HSE06+D3(BJ) run on 3R-tungsten disulphide (R3m), +4.5% biaxial strain in the (0001) plane finished: computed Eg = 0.66 eV [experimental value: unstrained WS2 (3R, R3m): optical gap = 2.07 eV]
rMS-RPBEl run on CoIrRuNb (Pmmm), +1.6% biaxial strain in the (001) plane finished: computed Eg = 0.00 eV
B3PW91 run on InCuSSe (I2_12_12_1) finished: computed Eg = 1.30 eV [experimental value: InCuSSe (I-42d): band gap = 1.25 eV (powder, diffuse reflectance)]
hybrid DFT (HSE06) run on Cu2ScInO2Te2 (P4mm), at 5 GPa finished: computed Eg = 0.00 eV
hybrid DFT (HSE06) run on Sc3Se2S2 (C2/m), +3% biaxial strain in the (001) plane, other dimensions held finished: computed Eg = 0.00 eV
OFR2 run on ZnCo2V (P4/mmm), +1.5% shear strain between [110] and [001] finished: computed Eg = 0.00 eV
DFT (PBEsol) run on GaIn5As2Sb4 (C2) finished: computed Eg = 0.00 eV
DFT (r2SCAN) run on beryllium telluride (F-43m), -0.5% uniaxial strain along [001] finished: computed Eg = 2.32 eV [experimental value: unstrained BeTe (zinc blende, F-43m): band gap = 2.8 eV (300 K, indirect, optical reflection)]
hybrid DFT (HSE06) run on Ga3CoY2 (Cm), on the lattice of Y2CoSn3 finished: computed Eg = 0.00 eV
DFT (r2SCAN) run on Zr2MoSi6 (C222) finished: computed Eg = 0.00 eV
WC run on Be2CdS2Se (Imm2), +0.8% uniaxial strain along [100] finished: computed Eg = 1.73 eV
WC run on RuNiZr4 (I422) finished: computed Eg = 0.00 eV
hybrid DFT (HSE06) run on Al2GaSb3 (C222) finished: computed Eg = 1.28 eV
hybrid DFT (HSE06) run on Zn3CdSeTe3 (R3m), at 8 GPa finished: computed Eg = 2.24 eV
hybrid DFT (HSE06) run on chalcopyrite copper indium sulfide (I-42d) finished: computed Eg = 1.22 eV [experimental value: band gap = 1.55 eV (chalcopyrite, single crystal, 4.2 K, photoluminescence)]
DFT (LDA) run on SnSc2C (R-3m) finished: computed Eg = 0.00 eV
DFT (r2SCAN) run on AgYBaS2Se (Cmcm) finished: computed Eg = 1.84 eV
r²SCANh run on Ga5P2As2Sb (R3m), at 1.5 GPa finished: computed Eg = 0.75 eV
hybrid DFT (HSE06) run on HfZrCu2 (P4mm) finished: computed Eg = 0.00 eV
DFT (r2SCAN) run on SrSc2O4 (Ama2) finished: computed Eg = 4.03 eV
hybrid DFT (HSE06) run on AgPd2Sb (Fm-3m) finished: computed Eg = 0.00 eV
MGGAC run on hexagonal Ge2Bi2Te5 (P-3m1) finished: computed Eg = 0.94 eV
HSEsol run on Al3NP2 (P63mc) finished: computed Eg = 0.86 eV
hybrid DFT (HSE06) run on In2LaCsI6 (R3) finished: computed Eg = 2.99 eV